Q: What does DFT-HSE06 give for Zr2RuIn [P4/mmm, tetragonal] (remark: without LO-TO splitting)?
A: The highest-frequency Γ mode without LO–TO splitting is 212 cm⁻¹.

Q: What does DFT-HSE06 give for Sr5Se4Te [Immm]?
A: The E_f is -2.2 eV atom⁻¹.

Task: estimate the DFT-PBEsol result for LaTeF [P4/nmm, tetragonal] (remark: without LO-TO splitting).
Answer: highest-frequency Γ mode without LO–TO splitting 262 cm⁻¹

Q: What does DFT-HSE06 give for Y2RuAgC [P4/mmm, tetragonal] (remark: without LO-TO splitting)?
A: The highest-frequency Γ mode without LO–TO splitting is 713 cm⁻¹.

Q: What does DFT-PBEsol give for AgMg2GaSe4 [I-42m, tetragonal]?
A: The E_f is -0.8 eV atom⁻¹.

Q: What does PET-MAD-S 1.6 (machine-learned potential) give for Ta2MoN3 [R32, rhombohedral] (remark: without LO-TO splitting)?
A: The highest-frequency Γ mode without LO–TO splitting is 524 cm⁻¹.

Q: What does MACE-MPA-0 (machine-learned potential) give for ZrHfZn4 [F-43m, cubic] (on the lattice of ZrTiZn4) (remark: without LO-TO splitting)?
A: The highest-frequency Γ mode without LO–TO splitting is 251 cm⁻¹.

Task: estimate the DFT-r2SCAN result for Cr3Co4Zn [R-3m].
Answer: volume per atom 11 Å^3/atom

Q: What does DFT-r2SCAN give for chalcopyrite CuTlSe2 (on the lattice of CuInSe2) (remark: without LO-TO splitting)?
A: The highest-frequency Γ mode without LO–TO splitting is 213 cm⁻¹.

Q: What does PBEsol+DMFT give for manganese aluminium boride MAB phase (+1% biaxial strain in the (001) plane)?
A: The calculated energy gap is 0.0 eV.
Experimentally, unstrained Mn2AlB2 (Cmmm) has a band gap of 0 eV (metallic, no gap).

Q: What does DFT-HSE06 give for La2Au [Pnnm, orthorhombic] (on the lattice of La2Ir)?
A: The density of electronic states g(E) within roughly 0.4 eV on either side of the Fermi level is 1.138 states/eV per atom.

Q: What does MACE-MPA-0 (machine-learned potential) give for TaCu2In [Fm-3m, cubic]?
A: The volume per atom is 15 Å^3/atom.